crystal & space group & case & observed & functional & remark & result \\
\hline
KTaO3 & Pm-3m & - & electronic permittivity = 4.3 (single crystal, infrared reflectivity) & RPBE & - & electronic contribution to the dielectric constant 5.41 \\
B3 beryllium selenide & - & r²SCAN-relaxed geometry & band gap = 4.0 eV & QSGW with the vertex & - & theoretical energy gap 4.38 eV \\
lead chlorophosphate & P6_3/m, hexagonal & - & volume = 15.14 Å³/atom (diffraction) & revPBE+D3 & - & cell volume per atom 15.3 Å3/atom \\
B20 iron germanide & P2_13, cubic & - & volume = 12.89 Å³/atom (diffraction) & OFR2 & - & cell volume per atom 12.2 Å3/atom \\
C15 Cr2Zr & - & - & - & B3LYP & - & modulus of elasticity in shear (isotropic) 39.4 GPa; isotropic modulus of elasticity E 102 GPa; polycrystalline Poisson's ratio ν 0.297; stiffness matrix element C11 176 GPa; stiffness matrix element C12 44.8 GPa; stiffness matrix element C13 41.6 GPa \\
sulvanite Cu3S4V & P-43m, cubic & - & - & DFT (PBE) & the highest polar mode's & TO phonon wavenumber at the Brillouin zone centre 436 cm⁻¹ \\
cubic potassium niobate & - & - & KNbO3 (P4mm): volume = 12.98 Å³/atom (diffraction) & vdW-DF2 & - & cell volume per atom 13.6 Å3/atom \\
α-sodium iridate & - & - & ordered moment = 0.22 μB (for Ir, zigzag order, neutron diffraction) & BEEF-vdW & - & Ir spin magnetic moment ms 0.47 Bohr magnetons \\
diiron phosphide & P-62m, hexagonal & - & - & revPBE & - & modulus of elasticity in shear (isotropic) 93.6 GPa; isotropic modulus of elasticity E 244 GPa; polycrystalline Poisson's ratio ν 0.306; stiffness matrix element C11 336 GPa; stiffness matrix element C12 142 GPa; stiffness matrix element C13 159 GPa \\
CrB-type NiPr & - & - & volume = 22.06 Å³/atom (diffraction) & HSEsol & - & cell volume per atom 21.4 Å3/atom \\
NiO & Fm-3m & on the r2SCAN+U structure & band gap = 4.2 eV (probably from optical gap) & r²SCAN+U with independent particles and G0W0's gap, where absorption reaches 1 per μm & by direct transitions alone, 0.34 eV above the indirect gap & theoretical optical band gap energy 4.00 eV \\
cubic titanium hydride & - & - & a = 4.44 Å (fcc, made by self-propagating combustion synthesis, X-ray diffraction) & RPBE & - & lattice parameter along the a axis 4.454 Å \\
scheelite-type BaWO4 & I41/a & - & - & r²SCANh & - & modulus of elasticity in shear (isotropic) 26.8 GPa; isotropic modulus of elasticity E 70.4 GPa; polycrystalline Poisson's ratio ν 0.315; stiffness matrix element C11 100 GPa; stiffness matrix element C12 57.3 GPa; stiffness matrix element C13 43.6 GPa \\
BST50 & Fm-3m, cubic & - & - & DFT (PBE) & - & cell volume per atom 12.6 Å3/atom \\
rock-salt zirconium carbide & Fm-3m, cubic & - & shear modulus = 162 GPa, Young's modulus = 400 GPa (B1), Poisson's ratio = 0.19 (cubic), C11 = 470 GPa (roughly, at room temperature, from phonon dispersion curves), C12 = 98.7 GPa (rock salt, single crystal) & r2SCAN meta-GGA & - & modulus of elasticity in shear (isotropic) 172 GPa; isotropic modulus of elasticity E 413 GPa; polycrystalline Poisson's ratio ν 0.202; stiffness matrix element C11 473 GPa; stiffness matrix element C12 109 GPa; stiffness matrix element C13 109 GPa \\
cubic strontium fluoride & Fm-3m, cubic & - & highest zone-centre phonon = 383 cm⁻¹ (fluorite, 300 K) & optB86b-vdW & without LO-TO splitting & highest Γ-point phonon frequency 286 cm⁻¹ \\
BFeO4Pb & Pnma, orthorhombic & - & a = 6.984, b = 5.974, c = 8.345 Å (diffraction, on the paper's own axes) & LAK & - & lattice parameter along the a axis 7.022 Å; b 6.044 Å; cell parameter along the c axis 8.511 Å \\
2-manganese tetraphosphide & P-1, triclinic & - & a = 5.861, b = 5.104, c = 5.836 Å (diffraction, on the paper's own axes) & r²SCAN+rVV10 & - & lattice parameter along the a axis 5.087 Å; b 5.802 Å; cell parameter along the c axis 5.834 Å; unit-cell parameter α 107.23 deg; interaxial angle β 115.90 deg; unit cell angle ∠(a, b) 93.78 deg \\
cadmium chloride & R-3m, rhombohedral & structure from r2SCAN with the rVV10 vdW correction & band gap = 6.4 eV (single crystal, near-normal-incidence reflectance) & r²SCANh & - & theoretical energy gap 4.91 eV \\
α-magnesium bismuthide & P-3m1, trigonal & - & - & rVV10 & - & stiffness matrix element C33 65.9 GPa; stiffness matrix element C44 10.5 GPa; stiffness matrix element C66 13.2 GPa \\
omeiite (As2Os) & Pnnm, orthorhombic & - & a = 5.406, b = 6.175, c = 2.994 Å (298 K, diffraction, on the paper's own axes) & MS2 & - & lattice parameter along the a axis 5.395 Å; b 6.167 Å; cell parameter along the c axis 2.994 Å \\
titanite-type CaO5Si2 & - & - & - & LAK & - & theoretical Eg^dir 6.22 eV \\
Ce6Si4S17 & P-1 & - & - & DFT (PBE) & - & net magnetization 0.22 μB per atom \\
witherite (barium carbonate) & - & - & a = 6.428, b = 5.316, c = 8.892 Å (diffraction, on the paper's own axes) & r²SCAN0 & - & lattice parameter along the a axis 6.398 Å; b 5.306 Å; cell parameter along the c axis 8.905 Å \\
trigonal cesium antimony chloride & P321, trigonal & - & - & HSE06 hybrid DFT & - & E_form -1.50 eV/atom \\
melilite-type Ca2O7Si2Zn & - & - & refractive index = 1.67 (hardystonite, at 589 nm, in the basal plane) & HSE06+D3 & of the electrons alone, at long wavelengths & n 1.67; birefringence δ 0.00721 \\
corundum-type Mg4O9Ta2 & P-3c1, trigonal & - & - & r²SCANh & - & frequency of the highest optical mode at Γ with LO–TO splitting 831 cm⁻¹ \\
hcp lutetium & - & - & bulk modulus = 47.6 GPa (CRC handbook value) & RPBE & - & bulk modulus 43 GPa \\
zircon-type gadolinium vanadate & - & - & - & rev-vdW-DF2 & - & modulus of elasticity in shear (isotropic) 45.9 GPa; isotropic modulus of elasticity E 123 GPa; polycrystalline Poisson's ratio ν 0.339; stiffness matrix element C11 231 GPa; stiffness matrix element C12 43.8 GPa; stiffness matrix element C13 80.3 GPa \\
niggliite (PtSn) & - & - & volume = 19.81 Å³/atom (diffraction) & B3LYP & - & cell volume per atom 21.3 Å3/atom \\
Tl2Cd2(SO4)3 & P213 & - & - & r2SCAN meta-GGA & - & E_coh 4.08 eV/atom \\
BiClCu3O8Se2 & Pmmn, orthorhombic & - & - & HSE06, corrected for spin-orbit coupling & - & E_form -0.85 eV/atom \\